formula  symmetry  system  theory  remark  result  expt.
SrCsBrCl2  No. 99  -  rev-vdW-DF2  -  average volume per atom 39 Å^3/atom  -
PdPtFe2  No. 65  -  DFT-PBEsol  -  bulk modulus 215 GPa  -
polar orthorhombic hafnium oxide  No. 29  -  HSE06@PBE  -  calculated band-gap energy 6.3 eV  HfO2 (phase not stated): band gap 6.0 eV (gate oxide)
In2BiTe3  P-3m1  (10-10) surface, 3.8 Å film  DFT-PBE  doubtful: it includes the strain energy of another functional's geometry  surface energy γ 0.4 J/m^2  -
PbCrO4 (lead chromate)  No. 65  (010)-oriented surface, t_film = 13.4 Å  DFT-PBEsol  -  mean nearest-neighbour distance 1.950 angstrom; film thickness (nucleus to nucleus) 12.45 angstrom; minimum interatomic distance 1.831 angstrom  -
(110) rock-salt europium monoxide surface  -  t_film = 8.8 Å  DFT-PBEsol  doubtful  electronic density of states near the Fermi level (within about 0.2 eV) 0.850 states/eV per atom; DOS spin polarization near EF 92.32 %  -
2H-tin disulfide  No. 164  atomically thin sheet, 1L  PBE+D2  -  calculated Eg (direct) 1.835 eV  bulk SnS2 (CdI2 type, P-3m1): smallest direct gap 2.88 eV (single crystal, forbidden direct transitions, optical absorption)
(100) rutile magnesium fluoride surface  No. 136  t_film = 11.7 Å  PBEsol+D3  -  IP 9.2 eV  -
(100) ordered Ge0.5Si0.5O2 surface  No. 31  t_film = 7.0 Å  DFT-PBEsol  -  mean nearest-neighbour distance 1.771 angstrom; film thickness (nucleus to nucleus) 6.139 angstrom; minimum interatomic distance 1.662 angstrom  -
(110) Sn4Ir surface  No. 68  t_film = 5.6 Å  WC  -  vacuum work function 4.3 eV  -
HfCl4 (hafnium tetrachloride)  No. 13  -  DFT (LDA)  -  average volume per atom 23 Å^3/atom  volume 27.35 Å³/atom (diffraction)
anatase TiO2  I41/amd  (110) surface, 5.4 Å film  DFT-PBE  -  IP 7.3 eV  TiO2 (anatase, I41/amd): ionisation energy 7.3 eV (valence band maximum relative to vacuum)
SiGeS2Se2  No. 11  -  DFT-r2SCAN  doubtful  electronic density of states near the Fermi level (within about 0.4 eV) 0.139 states/eV per atom  -
Al3P2As  No. 8  -  DFT-PBEsol  -  average volume per atom 21 Å^3/atom  -
vacancy-ordered double perovskite Rb2SnCl6  Fm-3m  Bi substituting for Sn, 1 in 4  DFT-r2SCAN  -  calculated largest spacing between adjacent energy levels near the Fermi level 2.257 eV; calculated energy gap between occupied and unoccupied states 0.297 eV  undoped Rb2SnCl6 (Fm-3m): optical gap 4.42 eV (powder, diffuse reflectance)
MnW3  No. 166  -  MACE-MPA-0 (machine-learned potential)  without LO-TO splitting  highest optical phonon frequency at Γ 213 cm^-1  -
K4PtNiH4  P4/mmm  -  PET-OMat-S+D3(BJ) (machine-learned potential)  -  average volume per atom 19 Å^3/atom  -
α-lithium iodate  -  neutral Li-on-I antisite, supercell size: 30 atoms  SCAN  -  cell spin magnetic moment 2 Bohr magnetons; max. atomic spin moment ms 0.210 Bohr magnetons  -
(001) Al4GeO8 surface  No. 12  t_film = 15.2 Å  DFT-r2SCAN  -  conduction band minimum below the vacuum level 4.4 eV  -
InGaZnO4 (IGZO)  No. 160  (11-20)-oriented surface, t_film = 5.0 Å  DFT-PBE  -  mean nearest-neighbour distance 1.957 angstrom; film thickness (nucleus to nucleus) 3.598 angstrom; minimum interatomic distance 1.857 angstrom  -
Au2LiCsS2  No. 12  -  rev-vdW-DF2  -  direction-averaged hole mass mh (harmonic mean) 1.058 m₀  -
PbPTe3  -  atomically thin sheet  DFT-PBEsol  -  IP 5.1 eV  -
BaCu3Ga4  P4/mmm  Co substituting for Cu (8-fold site), 16.7% Co  DFT-PBE  -  electronic density of states near the Fermi level (within about 0.4 eV) 0.516 states/eV per atom  -
Ir (iridium)  -  (001) slab, ~10 Å thick, outermost Ir replaced by Co  vdW-DF  -  electronic density of states near the Fermi level (within about 0.2 eV) 1.330 states/eV per atom; DOS spin polarization near EF -44.26 %; max. atomic spin moment ms 1.799 Bohr magnetons  -
FeIBr  -  atomically thin sheet  DFT-PBEsol  -  a-axis lattice constant 3.792 angstrom; mean nearest-neighbour distance 2.657 angstrom; thickness t measured between outermost atomic centres 3.091 angstrom; average distance from Fe to its 6 nearest neighbors 2.682 angstrom  -
C40 TaSi2  P6222  (0001) surface, 4.4 Å film  DFT-PBEsol  -  vacuum work function 4.4 eV  TaSi2 (P6222): work function 4.71 eV (298 K)
CdH2O2  P-3m1  sheet, 1 layer  rev-vdW-DF2  -  conduction-band effective mass 0.44 m₀  -
CoNi6  C2/m  -  PET-OMat-S (machine-learned potential)  -  lowest optical phonon frequency at Γ (imaginary shown as negative) 134.4 cm^-1  -
tolbachite (copper(II) chloride)  No. 12  atomically thin sheet, 2 ML  r2SCAN+D3(BJ)  -  IP 7.1 eV  -
RuRh  P4/mmm  -  DFT-PBE  doubtful  ΔE_mix vs. Fm-3m Ru and Fm-3m Rh -7.675 meV per atom  -
TiCrI6  R3  -  PBE+D3(BJ)  -  heat of formation -0.9 eV per atom  -
Lu  P63/mmc  -  DFT-PBE  -  average volume per atom 29 Å^3/atom  volume 29.69 Å³/atom (diffraction)